Simulation summary

Crystal & Space group & Case & Functional & Result & experimental value \\
\hline
LaMn$_2$SiN & Cmcm & uniaxially strained by +1.5% along [100] & r2SCAN & maximum local spin moment 3.481 Bohr magnetons; E$_{strained}$ − E$_{unstrained}$ 1.708 meV/atom; σ (uniaxial, tension positive) 2.270 GPa & - \\
Cu$_2$NiO$_2$ & C2/c & up-down-up-down spin configuration & r2SCANh & maximum local spin moment 1.620 Bohr magnetons; ΔE with respect to the FM-start solution 15.12 meV per Ni atom & - \\
spinel CuCr$_2$Se$_4$ & - & uniaxially strained by -2.25% along [111] & HSE06 & maximum local spin moment 3.157 Bohr magnetons & unstrained CuCr2Se4 (spinel, Fd-3m): ordered moment 2.8079 μB (for Cr, 4.2 K, B site) \\
Pb$_2$MnO$_3$ & P-3m1 & - & r2SCAN & maximum local spin moment 3.894 Bohr magnetons & - \\
CrGa & Fd-3m & - & r2SCAN+SOC & maximum local spin moment 3.413 Bohr magnetons; magnitude of the largest atomic orbital magnetic moment 0.010 Bohr magnetons & - \\
Ce$_2$GeCl$_2$ & P-3m1 & P = 2 GPa & HSE06+D3(BJ) & maximum local spin moment 0.978 Bohr magnetons & - \\
VBr$_3$ (vanadium(III) bromide) & C2/m & ferromagnetic (100) planes stacked antiferromagnetically & r2SCAN+D3(BJ) & maximum local spin moment 1.872 Bohr magnetons & - \\
HfZrMoTiO$_8$ & P222 & uniaxially strained by +1.6% along [010] & sX-LDA & maximum local spin moment 1.776 Bohr magnetons & - \\
RbCeS$_2$ & R-3m & - & r2SCAN & maximum local spin moment 0.990 Bohr magnetons & - \\
Ca$_3$YCr$_4$O$_{12}$ & Pm & - & PBE+U & maximum local spin moment 2.570 Bohr magnetons & - \\
Nb7Ni & Im-3m & on the lattice of V7Ni & r2SCAN & maximum local spin moment 0.000 Bohr magnetons; Poisson's ratio (Voigt–Reuss–Hill average) 0.364; longitudinal wave speed c$_L$ in a polycrystal 7.526 km/s; aggregate shear-wave velocity V$_S$ 3.475 km/s; Debye temperature Θ$_D$ from the average sound velocity 498.7 K & - \\
CaCoOS & Cmc21 & - & LDA & maximum local spin moment 1.813 Bohr magnetons & CaCoOS (P63mc): ordered moment 2.72 μB (for Co, 8 K, neutron powder diffraction) \\